Computed values

- Mg2GeO2Se2 [Cm], uniaxial strain ε = -3% along [010]: PET-OMAD-S (machine-learned potential) mean atomic volume 19.5 A^3/atom
- hafnium vanadium oxide HfVO4 [Cmmm], same cell size and shape as TiVO4: PBE average nearest-neighbor distance 1.911 Å, Hf-site bond length averaged over the 6 nearest neighbours 2.018 Å
- ordered LaGa0.5In0.5O3 [R-3]: LDA mean atomic volume 12.4 A^3/atom
- TiLuO3Cl [C2/m], (010) plane strained biaxially by +1.6%: PBE maximum distance from Lu to its first-shell neighbors 2.449 Å, εzz (z normal to the (010) plane) -1.080 %
- GeBi2SeTe3 [R3m]: rev-vdW-DF2 mean atomic volume 30.2 A^3/atom
- 2H-AgInO2 [P63/mmc], -1% biaxial strain in the (0001) plane: PET-OMAD-S+D3(BJ) (machine-learned potential) (remark: without LO-TO splitting) highest-frequency Γ mode without LO–TO splitting 661 cm^-1; vs expt.: unstrained AgInO2 (3-layer polytype, R-3m): highest zone-centre phonon 614 cm⁻¹ (powder, Raman)
- intermetallic Ta2MoGa [Fm-3m]: r2SCAN+SOC calculated VBM–CBM gap 0.00 eV
- Ge6SSe3Te2 [C2/m], P = 1.5 GPa: r²SCAN mean atomic volume 22.7 A^3/atom